Calculated properties

crystal & space group & system & theory & remark & result & experiment \\
\hline
Mg$_{2}$SeI$_{2}$ & - & Sb on the Se site in a sheet, 1 in every 7 substituted & HSE06 & - & substitution energy 3.11 eV & - \\
Ba2BiNbO6 & C2/c & Ge substituting for Bi, 1 in 4 & r²SCAN & - & substitution energy 0.08 eV & - \\
Cu$_{4}$ZnAl & C2/m, monoclinic & (010) face, 5.2 Å thin film & r²SCAN & - & mean distance to the nearest neighbour 2.515 Å; distance between the film's outermost nuclei 3.422 Å; shortest distance between two atoms 2.502 Å & - \\
La$_{3}$Rh$_{2}$In$_{3}$ & C2/m, monoclinic & - & r²SCAN & - & energy of formation -0.79 eV per atom & - \\
Pd$_{2}$Pt$_{2}$SiGe & Imma, orthorhombic & - & r²SCAN & - & density of states within about 0.4 eV of the Fermi level 0.203 states/eV per atom; shear modulus (Hill average) 30.90 GPa; Young's modulus (Hill average) 87.61 GPa; highest zone-centre vibration of the computed cell 419.1 cm⁻¹; energy of mixing from PdPtGe and PdPtSi in the P4/nmm structure 4.269 meV/atom; Poisson's ratio (Hill average) 0.418 & - \\
Ca$_{2}$YCu$_{9}$ & C2/m, monoclinic & neutral Ca vacancy, 36-atom supercell, referenced to the pure elements & PET-OMat-S (machine-learned potential) & - & defect formation energy 1.00 eV & - \\
Fe8Pt & I4/mmm & (100) surface, 4.3 Å film & MEAM (force field) & - & surface energy 2.47 J/m² & - \\
MnPt3Cu & Cmcm & (110) surface, 7.6 Å film & r²SCAN & not the ground state & mean distance to the nearest neighbour 2.618 Å; distance between the film's outermost nuclei 6.938 Å; shortest distance between two atoms 2.552 Å & - \\
L12 TiRh$_{3}$ & - & Sr on the Rh site, 1 in every 24 substituted & HSE06 & - & density of states within about 0.4 eV of the Fermi level 0.533 states/eV per atom & - \\
Cu$_{4}$BiP$_{10}$ & R3m, rhombohedral & neutral Bi on the Cu site (3-fold site), 30-atom supercell, referenced to the pure elements & HSE06 & doubtful: it includes the strain energy of another functional's geometry & defect formation energy 2.30 eV & - \\
Sr$_{2}$Ni$_{3}$ & P$\bar{3}$m1, trigonal & - & vdW-DF-cx & - & density of states within about 0.2 eV of the Fermi level 0.888 states/eV per atom & - \\
Hf$_{3}$Co$_{3}$Ga & Cmcm, orthorhombic & neutral Co vacancy (9-fold site), 42-atom supercell, referenced to the pure elements & PBEsol & - & defect formation energy 2.18 eV & - \\
Mg2CdZn5O8 & P3m1 & neutral Cd-on-Zn antisite (site 3 of 5), 64-atom cell & r²SCAN & - & mean outward shift of the defect site's first shell of neighbours 0.172 Å; largest shift of a host atom 0.216 Å & - \\
CoNiSi4 & Pmmn & (100) surface, 7.5 Å film & PBEsol & - & work function 5.06 eV & - \\
Ca$_{3}$SnSe$_{4}$ & - & (110)-oriented slab, approximately 12 Å thick, {100} in cubic notation, with magnesium replacing the outermost calcium & r²SCAN & - & ionization potential 4.89 eV & - \\
α-TiAu & - & - & r²SCAN & - & lattice constant a 3.325 Å; lattice constant c 6.087 Å & a = 3.335, c = 6.028 Å \\
TiTa$_{4}$Nb$_{5}$ & P4/mmm, tetragonal & (101) face, 9.6 Å thin film & PBEsol & - & surface energy 2.61 J/m² & - \\
Hf$_{5}$Se$_{4}$ & I4/m, tetragonal & neutral Hf vacancy (13-fold site), Hf-rich case, periodic cell with 27 atoms & HSE06 & doubtful: it includes the strain energy of another functional's geometry & defect formation energy 1.37 eV & - \\
BaSi2 & P4332 & neutral Ag interstitial, 48-atom cell, Ba-rich & PET-OMat-S+D3(BJ) (machine-learned potential) & - & defect formation energy 1.98 eV & - \\
MgZnAgF$_{5}$ & Cmc2$_{1}$, orthorhombic & - & LDA & - & volume 12.1 Å³ per atom & - \\
Mg$_{2}$Pd$_{3}$Si & R$\bar{3}$m, rhombohedral & - & HSE06 & - & density of states within about 0.4 eV of the Fermi level 0.189 states/eV per atom & - \\
YCu$_{3}$Ga$_{2}$ & Cmmm, orthorhombic & neutral Y vacancy, supercell size: 36 atoms & PBEsol & - & density of states within about 0.4 eV of the Fermi level 0.395 states/eV per atom & - \\
D019 Ni$_{3}$In & - & (10$\bar{1}$0) face, 4.6 Å thin film & PBEsol+DMFT & - & theoretical band gap 0.00 eV & bulk Ni3In (P63/mmc): band gap 0 eV (a metal, no gap) \\
HgZn$_{4}$Te$_{5}$ & R3m, rhombohedral & (11$\bar{2}$0) face, 4.4 Å thin film & PBEsol & - & ionization potential 5.30 eV & - \\
KNaTeBr$_{6}$ & P312, trigonal & (11$\bar{2}$0) face, 7.3 Å thin film & r²SCAN & - & electron affinity 4.35 eV & - \\
cubic dicalcium stannide & - & As on the Sn site, 1 in every 8 substituted & r²SCAN & - & lattice constant a 7.476 Å; mean distance from the doped site to its 8 nearest neighbours 3.216 Å; change in volume per atom -2.668 % & - \\
CdHg$_{2}$Te$_{3}$ & P3m1, trigonal & Ga on the Hg site (site 3 of 4), 1 in every 12 substituted & PBEsol & doubtful: it includes the strain energy of another functional's geometry & substitution energy 0.22 eV & - \\
SrIr$_{2}$Si$_{2}$ & I4/mmm, tetragonal & neutral N at an interstitial site, supercell size: 25 atoms & optB88-vdW & - & density of states within about 0.4 eV of the Fermi level 0.300 states/eV per atom & - \\
LaH$_{2}$I & P$\bar{3}$m1, trigonal & Y on the La site, 5.56% Y-doped & DD-r2SCANH & - & theoretical widest gap near the Fermi level 3.612 eV; theoretical gap between filled and empty levels 3.612 eV & - \\
LiO$_{3}$ (lithium ozonide) & Imm2, orthorhombic & (100) face, 8.2 Å thin film & HSE06 & doubtful: it includes the strain energy of another functional's geometry & surface energy 0.28 J/m² & - \\
Sr$_{5}$CaHfO$_{8}$ & Immm, orthorhombic & - & PBEsol & - & transverse speed of sound in a polycrystal 3.402 km/s; elastic Debye temperature 440.2 K & - \\
Nb2CrRu & P4/mmm & - & PBEsol & - & bulk modulus 245 GPa & - \\